Calculated properties

## cubic ZnS, (111)-plane biaxial strain: +1%, cell clamped out of plane
GGA-PBEsol results
theoretical bandgap: 2.0 eV
measured: unstrained ZnS (zincblende, F-43m): band gap 3.8 eV (direct)

## Cd1 Ga3 Sc2 (P3m1, trigonal)
SOGGA results
theoretical bandgap: 0.0 eV

## Al1 O6 Pb2 Ta1 (Fm-3m, cubic), biaxial ε_∥ = -3%, (001) plane
GGA-PBEsol results
theoretical bandgap: 2.3 eV

## Sr6Te2S3Se (C2)
HSE results
theoretical bandgap: 2.7 eV

## HfTiSnO6 (P312), at 1.5 GPa
HSE results
theoretical bandgap: 3.7 eV

## S3 Se3 Sn2 Zr1 (P3m1, trigonal), under an applied pressure of 2 GPa
rVV10 results
theoretical bandgap: 0.4 eV

## Ga1 La2 Si3 (Pmm2, orthorhombic)
GGA-PBEsol results
theoretical bandgap: 0.0 eV

## CsTaO3 (Cmmm)
HSE results
theoretical bandgap: 3.4 eV

## Al2 Ti3 W1 (P4/mmm, tetragonal)
HISS results
theoretical bandgap: 0.0 eV

## Sc1 Si2 (Cmcm, orthorhombic)
HSE results
theoretical bandgap: 0.0 eV

## Cd2 Mg2 S3 Se1 (P3m1, trigonal)
HSE results
theoretical bandgap: 2.4 eV

## S2 Si1 (P42/nmc, tetragonal)
HISS+SOC results
theoretical bandgap: 3.1 eV

## Au3 Br6 Cs2 K1 (C2/m, monoclinic)
HSE results
theoretical bandgap: 4.5 eV

## Bi1 I6 In2 Na1 (R3, rhombohedral)
HSE results
theoretical bandgap: 2.6 eV

## Al2 Bi1 La1 O6 (R3, rhombohedral), biaxial ε_∥ = +3%, (0001) plane
HSE results
theoretical bandgap: 4.5 eV

## Cd5ZnS5Se (P3m1)
GW (G0W0@r2SCAN) results
theoretical bandgap: 2.2 eV

## Mg2 Se4 Te1 Zn3 (Imm2, orthorhombic), under an applied pressure of 8 GPa
HSE results
theoretical bandgap: 2.6 eV

## Al4 Pt1 Rh3 (Pmmm, orthorhombic), under an applied pressure of 6 GPa
HSE12 results
theoretical bandgap: 0.0 eV

## Al2 In4 P1 Sb5 (P3m1, trigonal)
revTPSS results
theoretical bandgap: 0.0 eV

## zincblende CdO, under an applied pressure of 12 GPa
HSE results
theoretical bandgap: 1.0 eV
measured: CdO (Fm-3m) at ambient pressure: optical gap 2.3 eV

## Hf1 Pd1 Pt1 Zn1 (F-43m, cubic), keeping the MgHfPtPd lattice
HSE results
theoretical bandgap: 0.0 eV

## TaIrCu (Cmcm)
optB88-vdW results
theoretical bandgap: 0.0 eV

## orthorhombic-I ZrO2 (Pbca)
r²SCAN results
theoretical bandgap: 4.3 eV
measured: ZrO2 (P21/c): band gap 5.5 eV

## Ca1 Fe2 I6 (C2/m, monoclinic)
PBEsol+DMFT results
theoretical bandgap: 2.8 eV